First-principles data

- thallium copper niobium sulfide (TlCu2NbS4) (No. 40): DFT-HSE06 volume 25 Å³ per atom
- cubic perovskite SrHfO3: PBE0 calculated direct gap E_g^dir 6.39 eV, calculated energy gap including spin-orbit interaction 6.04 eV, volumetric mass density 7.46 g/cm^3, energy above the lowest-energy combination of other phases 40 meV atom⁻¹; vs experiment: band gap = 6.1 eV (cubic perovskite); SrHfO3 (Pnma): band gap = 6.1 eV (film, spectroscopic ellipsometry); SrHfO3 (orthorhombic perovskite, Pnma): density = 7.6 g/cm³
- tungsten oxide (WO2) (No. 87), NM calculation: DFT-HSE06 ΔH_f -1.8 eV/atom; vs experiment: WO2 (P21/c): formation enthalpy = -570.66 kJ/mol, or -1.9715 eV/atom (298 K)
- Ni2GaO4 (Imma), (001) surface: DFT-r2SCAN surface energy per unit area 1.3 J m-2
- NaPb2Zn2V3O12 (No. 142), temperature: 300: Boltzmann equation in r2SCAN+U mean relative phonon linewidth at room temperature (r2SCAN+U) 6.4 %, off-diagonal share of the phonon thermal conductivity at room temperature (Hubbard-corrected r2SCAN) 64 %
- CaAg2Sc2V2SiO12 (No. 142): DFT-r2SCAN G-modulus 46 GPa, Young's modulus of elasticity 122 GPa
- lithium magnesium niobium oxide (LiMgNbO4) (No. 74): r2SCANh ΔH_f -2.8 eV/atom
- cobalt tin telluride (Co2Sn3Te3) (No. 148), (13-41) slab, NM calculation: DFT-r2SCAN (remark: may be polar) surface energy per unit area 0.8 J m-2
- MgGeP2 (I-42d): DD-RSH-CAM with spin-orbit coupling calculated band gap E_g 2.2 eV; vs experiment: MgGeP2 (sphalerite, F-43m): band gap = 2.0 eV
- CaNiCo2O6 (C2/m): DFT-r2SCAN volume 11 Å³ per atom
- Sc2SbO2 (No. 139), (103) slab: DFT-r2SCAN electron work function 4.0 eV
- Ni5CoS4 (C2), spin-orbit: if heavy: phonons alone in r2SCAN, at 300 K r2SCAN electron-phonon resistivity at room temperature, SOC-corrected where applicable 27.70 μΩ·cm, electronic mean free path ℓ at room temperature from r²SCAN, with any spin–orbit coupling correction included 7.6 nm
- intermetallic HfZrAl6 (No. 123), (101) slab: DFT-PBEsol surface energy per unit area 1.8 J m-2
- gallium tin niobium oxide (GaSnNbO6) (No. 82), gap: HSE06, wavelength: 193, period: 100, width: 30, height: 150: Meep, on r2SCAN with the gap of HSE06 wire grid polarizer contrast ratio at 193 nm 36.4 dB, wire grid polarizer transmission (193 nm) 28 %
- cobalt rhodium oxide (Co3RhO6) (No. 146): DFT-r2SCAN volume 9 Å³ per atom
- ScIn(PO4)2 (No. 119): DFT-r2SCAN largest principal value of the r2SCAN BTE lattice thermal conductivity tensor at room temperature 11.16 W m-1 K-1
- SrIrO3 (Cmcm): DFT-HSE06 calculated band gap E_g 1.3 eV; vs experiment: SrIrO3 (Pnma): band gap = 0 eV (a metal, no gap)
- TeSe2 (No. 164): vdW-DF-cx magnetic moment 0.0 μ_B/atom
- LiZnInAsP (No. 25): DFT-r2SCAN ΔH_f -0.5 eV/atom
- FeWO4 (P2/c): DFT-r2SCAN volumetric mass density 6.84 g/cm^3, energy above the lowest-energy combination of other phases 58 meV atom⁻¹, cohesive energy (E_coh) 5.99 eV/atom, N(E_F) 0.15 per eV per atom; vs experiment: density = 7.51 g/cm³ (ferberite)
- Sc5O4N (R-3m): DFT-r2SCAN ΔH_f -3.0 eV/atom
- Ra6PdTe3 (P-3m1): r2SCAN+rVV10 volumetric mass density 5.95 g/cm^3, energy above the lowest-energy combination of other phases 67 meV atom⁻¹, cohesive energy (E_coh) 3.44 eV/atom, N(E_F) 0.38 per eV per atom
- copper tungsten oxide (Cu6WO12) (No. 148): DFT-r2SCAN magnetic moment 0.0 μ_B/atom
- KAl3GeSb2 (No. 58): DFT-HSE06 calculated direct gap E_g^dir 1.28 eV, calculated energy gap including spin-orbit interaction 1.24 eV, volumetric mass density 3.87 g/cm^3, energy above the lowest-energy combination of other phases 17 meV atom⁻¹